DFT results

r²SCAN run on Li₂O₃Pt (space group C2/m) finished: bulk modulus K = 117 GPa
a learned potential, on slabs that it relaxed and DFT didn't run on BNdO₃ (space group P2₁/m) finished: Wulff-averaged surface energy from slabs optimized by a machine learning interatomic potential without DFT relaxation = 0.80 J m-2, Wulff area fraction of the main facet family from slabs relaxed with a machine-learning potential but not with DFT = 65 %, equilibrium crystal shape (ECS) flatness (slabs relaxed by ML potential, not DFT) = 1.41, elongation of the equilibrium crystal shape from slabs relaxed with a machine-learned potential rather than DFT = 1.04, Wulff particle sphericity Ψ (surface slabs relaxed by a machine-learning force field, not DFT) = 0.80
r²SCAN run on orthorhombic BaH₂ finished: calculated band-gap energy = 3.29 eV
GGA-PBE run on STh (space group Fm3̄m) finished: atomic volume = 23.4 Å³ per atom; vs experiment: volume 22.80 Å³/atom (diffraction)